DFT results

BeHg3Te4 (P-4m2) by PET-MAD-S 1.6 (machine-learned potential) -> compression modulus 43 GPa
HfNi2Ge (#194) by DFT (LDA) -> V/N 13.5 Å³/atom
TaIr2B4 (#71) by PET-OMat-S (machine-learned potential) -> V/N 9.8 Å³/atom
Sc3Rh2Zn (#123) by MACE-MPA-0 (machine-learned potential) -> C44 47.88 GPa, polycrystalline Poisson's ratio ν (Hill average) 0.301, polycrystalline longitudinal sound velocity 4.912 km s⁻¹, shear sound speed (polycrystalline) 2.621 km s⁻¹, elastic Debye temperature θD 336.3 K
Ba2OsBiO6 (#148), under an applied pressure of 6 GPa by DFT-HSE06 (remark: not the ground state) -> relative volume change -3.831 %
ordered Cd0.5Zn0.5Te (#156) by MACE-MPA-0 (machine-learned potential) -> formation energy per atom -0.48 eV/atom
ferroelectric sodium nitrite by GAM -> V/N 13.8 Å³/atom [expt.: volume = 13.83 Å³/atom (diffraction)]
In2S3 (R-3c) by PET-MAD-S 1.6+D3(BJ) (machine-learned potential) -> lowest Γ-point phonon frequency excluding acoustic modes (imaginary reported as negative) 64.51 cm-1
Pb3Ge2S3Se2 (#160) by r2SCANh+SOC (remark: doubtful: the cells may differ in a second way, such as a distortion that only some of them made, so their differences needn't come from the stated change) -> calculated bandgap 0.85 eV
Ga4AlAs3N2 (#5), under an applied pressure of 8 GPa by DFT-HSE06 -> lowest Γ-point phonon frequency excluding acoustic modes (imaginary reported as negative) 108.3 cm-1
LiCu2VSe4 (#111) by DFT-r2SCAN -> calculated bandgap 0.89 eV
α-SnO (P4/nmm), -3% uniaxial strain along [110] by v2-sregTM -> mean density of states in a window of roughly ±0.2 eV centred on EF 0.055 states/eV per atom